First-principles data

[spin-polarised G0W0 from HSE06 (with PBEsol+U's spin-orbit coupling added)] Li8MnO6 (R-3): CBM spin splitting (G0W0+SOC, HSE06 starting point) = 0.00 eV, HSE06+G0W0 band gap with spin-orbit coupling = 5.24 eV, HSE06+G0W0+SOC energy of the lowest empty d level relative to the conduction band minimum = 0.00 eV
[DFT-HSE06] SrHgO2 (R-3m): calculated E_g = 4.0 eV
[AFQMC on cohesion (with the RPA's size correction)] AgAl3As2Se2 (P-4m2): auxiliary-field QMC cohesive energy E_coh = 3.77 eV atom⁻¹, ratio of the correlation contribution to the total cohesive energy = 40 %
[DFT-r2SCAN] TiVGaN (P-3m1): calculated E_g = 0.0 eV
[DFT-r2SCAN] Nb3N2 (Immm): mean atomic volume = 12 Å3/atom
[DFT-r2SCAN] Ca3CoRhO6 (R-3c), (01-12) surface: E_surf = 1.1 J m-2
[DFT-PBEsol] Tc3Co (P63/mmc): net spin moment = 0.0 Bohr magnetons per atom
[DFT-PBEsol] SrNi2GeAs (I4mm): net spin moment = 0.0 Bohr magnetons per atom
[DFT-r2SCAN] rock-salt CrN (Fm-3m): net spin moment = 0.0 Bohr magnetons per atom
[spin-polarised G0W0 from HSE06 (with PBEsol+U's spin-orbit coupling added)] Ti2O3 (titanium(III) oxide) (C2/c): CBM spin splitting (G0W0+SOC, HSE06 starting point) = 0.00 eV, HSE06+G0W0 band gap with spin-orbit coupling = 1.94 eV, HSE06+G0W0+SOC energy of the lowest empty d level relative to the conduction band minimum = 0.00 eV
[r2SCAN+rVV10] TmNiSn (Pnma), (100) surface, spin-paired calculation: workfunction = 2.9 eV
[DFT-r2SCAN] CdIn4Sb4S (Imm2): shear modulus = 21 GPa, modulus of elasticity = 55 GPa
[DFT-HSE06] AgInI4 (I-4): calculated E_g = 2.8 eV
[r2SCAN+rVV10] NiH6C4O6 (P21/c): mean atomic volume = 8 Å3/atom [experiment: volume = 9.56 Å³/atom (298 K, diffraction)]
[DFT-r2SCAN] CaMg2Sb2 (P-3m1): shear modulus = 30 GPa, modulus of elasticity = 72 GPa
[r2SCAN+U] SrLaFeO4 (I4mm): net spin moment = 0.0 Bohr magnetons per atom
[r2SCAN+U] spinel CoCr2O4 (Fd-3m): largest atom-resolved magnetic moment = 2.48 μB, net magnetization = 0.48 T, energy of the lowest non-ferromagnetic order relative to the ferromagnetic state = -50 meV per magnetic atom [experiment: saturation moment per atom = 0.0257 μB (spinel)]
[DFT-r2SCAN] Dy4Mg3Co2 (P2/m), (10-1) surface: workfunction = 3.4 eV
[DFT-r2SCAN] Ag2BeSiSe4 (I-4), (110) surface: E_surf = 0.5 J m-2
[r2SCAN, at 300 K with vibrations] Ti2GaN MAX phase: mean atomic volume at T = 300 K (r²SCAN, lattice vibrations included) = 13.03 Å3/atom
[DFT-HSE06] ZnSnSbP (Cc): calculated minimum direct energy gap = 0.93 eV, bandgap calculated with spin–orbit coupling (SOC) = 0.85 eV
[DFT-r2SCAN] TiTaSi (Fddd): density = 9.02 g/cc, decomposition energy (negative if stable) = -2 meV per atom, E_coh = 6.45 eV atom⁻¹, Fermi-level density of states = 0.66 per eV per atom
[DFT-r2SCAN] LuAuGe (P63mc): E_f = -0.8 eV atom⁻¹
[DFT-r2SCAN] Sr2La2MgMnO8 (Pmm2): largest atom-resolved magnetic moment = 2.44 μB, net magnetization = 0.00 T, energy of the lowest non-ferromagnetic order relative to the ferromagnetic state = -4 meV per magnetic atom